DFT results

r2SCAN+U shifted to the HSE06 gap gives monoclinic MgNiGe₂O₆ (No. 15) a photon energy at which the direct absorption coefficient reaches 1 μm⁻¹ of 4.84 eV, a calculated excess of the optical onset over the energy gap of 0.55 eV, a photon energy at which the direct absorption coefficient reaches 10 μm⁻¹ of 5.64 eV, a coefficient of direct absorption for 589 nm light of 0.00 per μm and an ideal solar cell efficiency for a 0.5 μm thick absorber with direct absorption only of 0.0 %. r2SCAN shifted to the HSE06 gap gives AcGaWO6 (P312) a photon energy at which the direct absorption coefficient reaches 1 μm⁻¹ of 4.49 eV, a calculated excess of the optical onset over the energy gap of 0.36 eV, a photon energy at which the direct absorption coefficient reaches 10 μm⁻¹ of 5.06 eV, a coefficient of direct absorption for 589 nm light of 0.00 per μm and an ideal solar cell efficiency for a 0.5 μm thick absorber with direct absorption only of 0.0 %. HSE06 hybrid DFT gives tetragonal MnGa₂Se₄ (No. 121) a calculated E_g of 1.9 eV. In experiments on MnGa2Se4 (I-4), the band gap is 2.5 eV (single crystal, 298 K, optical absorption edge). r2SCAN meta-GGA gives TbBi2O4Cl (P4/mmm) a magnitude of C_Q(O) of 4.14 MHz, a highest O NQR frequency of 1.10 MHz, an EFG V_zz (Cl) of 0.45 ×10²¹ V/m², a (V_xx − V_yy)/V_zz at the Cl site of 0.00, a magnitude of C_Q(Cl) of 0.884 MHz and a highest Cl NQR frequency of 0.442 MHz. r2SCAN meta-GGA gives monoclinic La₃Co₂Ni₄ (No. 12) an E_f of -0.1 eV per atom. r2SCAN+rVV10 predicts that monoclinic BiIn₂AlS₆ (No. 15) has a ΔE_hull of 86 meV/atom, an atomization energy per atom of 3.74 eV per atom, a theoretical density of 4.37 g/cm³ and an E_form (SOC) of -0.699 eV per atom. r2SCAN meta-GGA predicts that LaCoGa2 (Cmcm) has an elastic constant C44 of 43.1 GPa, an elastic constant C55 of 72.8 GPa and an elastic constant C66 of 19.8 GPa. r2SCAN meta-GGA gives ZrCo6Ga5 (Cmmm) a magnetic moment per atom of 0.0 μB/atom. r2SCAN+rVV10 gives LiOH·H2O (C2/m) an elastic constant C44 of 19.0 GPa, an elastic constant C55 of 22.7 GPa, an elastic constant C66 of 18.6 GPa, an elastic constant C15 of 14.9 GPa, an elastic constant C25 of 7.6 GPa and an elastic constant C35 of -0.1 GPa. HSE06 hybrid DFT predicts that orthorhombic PuF₄ (No. 69) has a calculated E_g of 3.9 eV. r2SCAN + spin-orbit coupling gives IrP2 (P21/c) a spin-orbit-induced spin splitting in the valence band of 0.00 meV, a valence-band spin-splitting constant of 0.00 eV Å, a spin-splitting energy ΔE (CB) of 0.00 meV and a conduction-band spin-splitting coefficient α of 0.00 eV Å. r2SCAN meta-GGA gives triclinic Ba₂P₂O₇ (No. 1) a conduction-band effective mass of 0.95 m_e. r2SCAN meta-GGA gives cubic YCu₄Au₃O₁₂ (No. 204) an electron DOS mass m_de of 6.5 m_e, a conduction-band effective DOS at 300 K of 4.2e+20 cm^-3, a splitting between the lowest CB and the next like-spin CB of 0.00 eV, a m_h of 1.1 m_e, a hole DOS effective mass of 2.2 m_e and a N_V (300 K) of 8e+19 cm^-3. r2SCAN+U+rVV10 predicts that rhombohedral Cs₂YMn₃Cl₁₂ (No. 166) has a saturation magnetization of 0.30 T and a spin polarization at the Fermi level of 100 %. r2SCAN shifted to the HSE06 gap gives tetragonal KPaOS₂ (No. 123) a refractive index n (λ → ∞) of 2.33, a clamped-ion dielectric permittivity ε(∞) of 5.43, a refractive index at 589 nm of 2.58, a long-wavelength birefringence of 0.395, a Δn at 589 nm of 0.634 and a photon energy at which the direct absorption coefficient reaches 1 μm⁻¹ of 2.45 eV. r2SCAN+U gives monoclinic MnTeO₄ (No. 13) an elastic constant C44 of 70.0 GPa, an elastic constant C55 of 65.6 GPa, an elastic constant C66 of 69.2 GPa, an elastic constant C15 of 18.8 GPa, an elastic constant C25 of 3.2 GPa and an elastic constant C35 of 32.8 GPa. r2SCAN meta-GGA gives HfIrCuSn (F-43m) an E_f of -0.5 eV per atom. r2SCAN meta-GGA predicts that trigonal CsPm(SO₄)₂ (No. 147) (remark: 4f levels left out) has a ΔE_hull of 0.0 meV/atom and a theoretical density of 3.51 g/cm³. r2SCAN+rVV10 gives monoclinic C₈H₁₈N₂NiS₂ (No. 7) a conduction-band effective mass of 7.80 m_e. r2SCAN meta-GGA gives Sr5InGa5 (P-6m2) a mean atomic volume of 28 Å³/atom. r2SCAN meta-GGA gives monoclinic La₃Zn₈Ga₃ (No. 12) a maximum ρλ over the transport axes of 35.4 ×10⁻¹⁶ Ω m². r2SCAN meta-GGA gives orthorhombic CoNiGa₃ (No. 74) an E_f of -0.3 eV per atom. r2SCAN+U shifted to the HSE06 gap gives Gd4Mo4O11 (Pbam) a calculated excess of the optical onset over the energy gap of 0.03 eV, a photon energy at which the direct absorption coefficient reaches 10 μm⁻¹ of 1.22 eV, a coefficient of direct absorption for 589 nm light of 9.4 per μm and an ideal solar cell efficiency for a 0.5 μm thick absorber with direct absorption only of 31.8 %. r2SCAN+U predicts that orthorhombic CuMg₂F₆ (No. 64) has an EFG V_zz (Cu) of -18.4 ×10²¹ V/m², a (V_xx − V_yy)/V_zz at the Cu site of 0.03, a magnitude of C_Q(Cu) of 98.0 MHz, a highest Cu NQR frequency of 49.0 MHz, an EFG V_zz (Mg) of 1.60 ×10²¹ V/m² and a (V_xx − V_yy)/V_zz at the Mg site of 0.40.